Simulation summary

Compound	Symmetry	Case	experimental value	Functional	Volume per atom [Å³/atom]
RbMgBiCl6	P312	at a pressure of 3 GPa	-	r2SCAN	27.7
Hf5In	Cmmm	-	-	r2SCAN	21.9
C8H2Cl4O4	C2/m	-	-	HSE06+D3	15.3
PdSi3P4	I-42m	-	-	PBEsol	18.2
MgTlAlTe4	I-4	-	-	HSE06	34.5
CaNi5AlGa	Cmcm	-	-	PET-OMat-S (machine-learned potential)	13.3
SnCN2	R-3m	-	-	PBEsol	15.8
Al4SiC4	P63mc	-2% uniaxial strain along [0001]	unstrained Al4SiC4 (P63mc): volume 11.20 Å³/atom (298 K, diffraction)	r2SCAN	11.0
Y2Zn17	R-3m	(0001) biaxial strain, ε = +1.2%	unstrained Y2Zn17 (R-3m): volume 16.07 Å³/atom (diffraction)	LDA	14.3
ZrPtNi3Pd	R3m	-	-	PET-OMat-S (machine-learned potential)	13.9
CsPbI3	Cmcm	-	CsPbI3 (Pnma): volume 44.51 Å³/atom (295 K, diffraction)	r2SCAN	47.0
Mo4CuPt2Ni	Amm2	-	-	PBEsol	14.1